Calculated properties

* InTe in P63/mmc, sheet, 3 layers: DFT-HSE06 computed energy gap 1.43 eV [experiment: InTe (P63/mmc): band gap = 2.1 eV (film, 1 layer, scanning tunnelling spectroscopy)]
* cubic double perovskite barium magnesium tungstate, neutral H in an interstitial position (H_i), pure-element reservoirs, 30-atom supercell: DFT-PBE formation energy 1.68 eV
* ε-Cu3Sn in Pmmn: DFT-PBEsol ΔE_f -0.02 eV/atom [experiment: formation enthalpy = -32.8 kJ/mol (orthorhombic Cu3Ti type)]
* trigonal CaAl2Si2 in P-3m1, (11-20) slab, film thickness 4.2 Å: PBEsol+D3 IP 4.39 eV
* orthorhombic InAlN2 in Pmn21: DFT-PBEsol volume 12.7 Å³/atom
* Hf3Ti3N4O6 in Amm2: r2SCAN+D3(BJ) (remark: doubtful: it includes the strain energy of another functional's geometry) ΔE_f -2.77 eV/atom
* orthorhombic BaSrSnTiO6 in Pmm2: DFT-HSE06 computed energy gap 3.99 eV
* monoclinic Sb4SeTe5 in C2/m: r2SCAN+D3(BJ) volume 31.8 Å³/atom
* RuB2 in Pmmn, Pd substituting for Ru, 1 in 16: DFT-PBEsol substitutional energy 2.24 eV
* 4H-zinc sulphide, Zn-site Cu (Cu_Zn) (site 2 of 2), +1.6% biaxial strain in the (0001) plane, 1/16 doping: DFT-PBEsol a 3.847 Å, unit-cell parameter c 12.24 Å, avg. dopant–NN distance (4 neighbors) 2.292 Å, change in average atomic volume -0.307 %
* monoclinic Zn8Se2Te5S in Pm: Stillinger-Weber (force field) bulk modulus K 77 GPa
* rutile SnO2 in P42/mnm, (110) surface, 16.8 Å film: PET-OMAD-S+D3(BJ) (machine-learned potential) specific surface energy 1.52 J m-2
* rhombohedral Pb2SeTe in R-3m: DFT-PBEsol computed energy gap 0.41 eV [experiment: PbSe0.5Te0.5 (alloy, Fm-3m): band gap = 0.3 eV (300 K, optical gap)]
* rhombohedral sodium yttrium sulfide in R-3m, (11-20) slab, film thickness 4.0 Å: BLYP IP 5.15 eV
* tetragonal RuRhAl2 in P4/mmm: PET-OMAD-S (machine-learned potential) bulk modulus K 198 GPa
* clinopyroxene MgGeO3 in C2/c, (001) surface, 10.3 Å film: PBE+D3(BJ) E_vac − E_CBM 4.74 eV
* monoclinic Hf2TiN3 in C2/m, (100) slab, film thickness 6.6 Å: DFT-r2SCAN workfunction 2.32 eV
* trigonal YNaOS in P3m1, (11-20) slab, film thickness 4.2 Å: DFT (LDA) (remark: doubtful: it includes the strain energy of another functional's geometry) specific surface energy 0.52 J m-2
* trigonal MgCdSSe in P3m1: DFT-PBEsol volume 25.3 Å³/atom
* trigonal Sc2Ge2Te5 in P-3m1, neutral Ge self-interstitial (Ge_i), pure-element reservoirs, 36-atom supercell: DFT (LDA) formation energy 1.13 eV
* tetragonal MnFeNi in I4mm, (110) slab, film thickness 5.2 Å: DFT-PBEsol computed energy gap 0.00 eV
* rock salt yttrium phosphide, Y-site Zr (Zr_Y), 25% Zr substitution: DFT-r2SCAN density of states within about 0.4 eV of the Fermi energy 0.194 states/eV per atom
* CaTi2O4 in Cmcm: revPBE ΔE_f -2.90 eV/atom
* ScSbSe2Te in R3m, sheet, 1 layer: DFT (LDA) (remark: doubtful: it includes the strain energy of another functional's geometry) ΔE_f -0.77 eV/atom